Ag2CdGeS4 (I-42m) | DFT-r2SCAN | calculated minimum direct band gap 0.96 eV; vs measured: Ag2CdGeS4 (Pna21): band gap 2.32 eV (UV/vis/NIR diffuse reflectance)
Cr5O8 (#12), transition: Curie | PBE force theorem, Monte Carlo | Curie temperature TC from force-theorem exchange parameters 358 K
NiPuO2(OH)4·2H2O (#79) | r2SCAN+rVV10 | calculated band-gap energy 0.76 eV
CoZnGa2 (#136) | r2SCAN+rVV10 | density 7.36 g/cm³ | cohesive energy 3.36 eV atom⁻¹ | Fermi-level density of states 0.233 per eV per atom
Cd3GaSb3 (#4) | r2SCAN+rVV10 | magnetic moment per atom 0.00 μB/atom
BaCoMnS4 (#82) | DFT-r2SCAN | density 4.04 g/cm³ | signed distance to the hull of all other phases (positive above) 98 meV per atom | cohesive energy 4.25 eV atom⁻¹
Hf3W2Co3B (#193) | DFT-PBE | calculated band-gap energy 0.00 eV
baddeleyite-type titanium dioxide (#14) | r2SCANh | calculated band-gap energy 3.58 eV; vs measured: TiO2 (TiO2(B)): band gap 3.0 eV (n-type)
Li7Pr2C (#129) | r2SCAN+rVV10 | density 2.46 g/cm³ | signed distance to the hull of all other phases (positive above) 58 meV per atom | Fermi-level density of states 0.55 per eV per atom
Tl2SnBr6 (#225) | r2SCAN+rVV10 | magnetic moment per atom 0.00 μB/atom
Be2VN3 (#9) | DFT-r2SCAN | density 3.54 g/cm³ | cohesive energy 5.51 eV atom⁻¹
Li5Fe2H13 (#148) | DFT-PBE | density 1.94 g/cm³ | signed distance to the hull of all other phases (positive above) 98 meV per atom | cohesive energy 2.53 eV atom⁻¹
CeEuPt2 (Fm-3m) | DFT-PBE | magnetic moment per atom 1.92 μB/atom
Na2FeO3 (C2) | r2SCAN+U | density 3.87 g/cm³
NaMnF4 (R-3) | DFT-PBE | density 2.89 g/cm³ | signed distance to the hull of all other phases (positive above) 43 meV per atom | cohesive energy 4.17 eV atom⁻¹
β-MnO2 (P42/mnm) | DFT-PBE | largest site-resolved magnetic moment 2.22 μ_B | magnetisation μ0M 0.00 T | FM stabilisation energy against the most favourable competing order -106 meV per magnetic atom; vs measured: ordered moment 2.34 μB (for Mn)
AcMg3P3 (#194) | DFT-r2SCAN | E_f -1.06 eV atom⁻¹
MgIr2O6 (#136) | DFT-r2SCAN | degree of spin polarisation of a current flowing in the best direction 0.0 % | maximum altermagnetic spin splitting 0.00 eV | average altermagnetic (AM) splitting of opposite-spin bands 0.000 eV
Pb2VTcO6 (#127) | r2SCAN+U | atomic volume 12.2 Å³/atom
AgVF7 (#74) | r2SCAN+U | largest site-resolved magnetic moment 0.46 μ_B | magnetisation μ0M 0.00 T | FM stabilisation energy against the most favourable competing order -72.6 meV per magnetic atom
Zr7Ta5Si6 (#115) | DFT-PBE | atomic volume 18.5 Å³/atom
Lu3O3BrCl2 (#59) | DFT-PBE | magnetic moment per atom 0.00 μB/atom
RbAgTa2O6 (#225) | DFT-r2SCAN | density 8.48 g/cm³ | cohesive energy 6.18 eV atom⁻¹
BaAl2O(BO3)2 (R32) | a fit to the RPA's screening (on r2SCAN's bands) | screening wavenumber 1.32 Å⁻¹